Computed values

HSE06@PBE gives ordered W$_{0.75}$Mo$_{0.25}$O$_{3}$ (space group P4, no. 75) (biaxially strained by -1.5% in the (001) plane) a calculated E$_{g}$ of 2.49 eV. DFT (PBE) predicts that TiCo (space group R-3m, no. 166) has a D$_{calc}$ of 6.562 g/cm³, a mean nearest-neighbor separation of 2.511 Å, a lattice parameter along the a axis of 2.879 Å, a length of lattice vector c of 11.29 Å and a shortest interatomic distance involving Co of 2.511 Å. DFT (PBE) gives YSc$_{3}$InN$_{5}$ (space group Cmcm, no. 63) a calculated E$_{g}$ of 0.42 eV. MACE-MPA-0 (machine-learned potential) predicts that BaSrNb$_{2}$O$_{6}$ (space group Fm-3m, no. 225) (biaxially strained by -2.25% in the (001) plane) has a V/N of 13.5 Å^3/atom. DFT (PBEsol) gives CoRh$_{2}$O$_{4}$ (cobalt rhodium oxide) (space group Fd-3m, no. 227) (under biaxial strain of +2% in the (001) plane, other dimensions fixed) (remark: doubtful: the gap is so narrow that the bands may be inverted) a hole conductivity effective mass (directional harmonic mean) of 1.240 m_0. PBE+U predicts that RbCo$_{2}$F$_{7}$ (space group Cmmm, no. 65) has a V/N of 13.4 Å^3/atom. DFT (PBE) gives C (carbon) (space group Fd-3m, no. 227) (biaxially strained by -3% in the (001) plane) a calculated E$_{g}$ of 3.76 eV. When unstrained C (diamond, Fd-3m) is measured, the band gap is 5.4 eV (298 K). PET-OMat-S (machine-learned potential) gives PbSi$_{9}$ (space group R3m, no. 160) an E$_{form}$ of 0.16 eV per atom. DFT (PBEsol) gives A-type Y2O3 (space group P-3m1) (+4.5% shear strain between [11-20] and [0001]) a calculated E$_{g}$ of 4.09 eV. As measured, unstrained Y2O3 (Ia-3) has a band gap of 5.6 eV (approximate value). DFT (PBE) gives trigonal tellurium (uniaxially strained by +1.2% along [0001]) (remark: without LO-TO splitting) a highest-frequency Γ mode without LO–TO splitting of 127 cm^-1. In the lab, unstrained Te (P3221) shows a highest zone-centre phonon of 142 cm⁻¹ (Raman). DFT (LDA) predicts that an isolated sheet of AuC$_{12}$ has a DOS within ~0.2 eV of E$_{F}$ of 0.101 states/eV per atom. DFT (LDA) gives MgAg$_{2}$In (space group Fm-3m, no. 225) a V/N of 17.6 Å^3/atom. PBE0@PBE gives Ga$_{4}$Al$_{2}$PAs$_{5}$ (space group Cm, no. 8) (biaxially strained by +1.5% in the (100) plane) a calculated smallest direct gap of 2.114 eV. DFT (PBEsol) predicts that RbLuAsI (space group R3m, no. 160) has a low-frequency dielectric constant of 11.7. DFT (r2SCAN) gives In3Tl2AlSb6 (space group C222) a V/N of 34.9 Å^3/atom. revPBE gives SiC (carborundum) (space group P3m1, no. 156) (remark: doubtful: it includes the strain energy of another functional's geometry) an E − E(P63mc) of 0.96 meV atom⁻¹. GLLB-SC gives SrCaTi$_{2}$O$_{6}$ (space group Cmmm, no. 65) (biaxially strained by +2% in the (001) plane) a calculated E$_{g}$ of 3.87 eV. HSE06@PBE predicts that Li$_{2}$TeO$_{4}$ (lithium tellurate) (space group Cmcm, no. 63) has a calculated smallest direct gap of 3.845 eV. DFT (PBE) predicts that Li$_{5}$SbO$_{5}$ (space group C2/m, no. 12) (remark: doubtful) has a hole conductivity effective mass (directional harmonic mean) of 1.605 m_0. DFT (r2SCAN) gives CdSnMgO$_{3}$ (space group Pmm2, no. 25) a V/N of 17.3 Å^3/atom. DFT (PBEsol) predicts that Ni$_{2}$Cu (space group I4/mmm, no. 139) has a V/N of 10.7 Å^3/atom. SCAN predicts that NbMnPb2Si2 (space group C2/m) has a magnetic moment per atom of 0.58 μB per atom. WC gives SnSi$_{2}$ (space group Imma, no. 74) (+3% shear, axes [100] and [001]) a DOS within ~0.2 eV of E$_{F}$ of 0.143 states/eV per atom. DFT (r2SCAN) predicts that Co$_{2}$Al$_{6}$B$_{4}$O$_{17}$ (space group Cm, no. 8) has a maximum site-projected spin moment of 2.660 μB.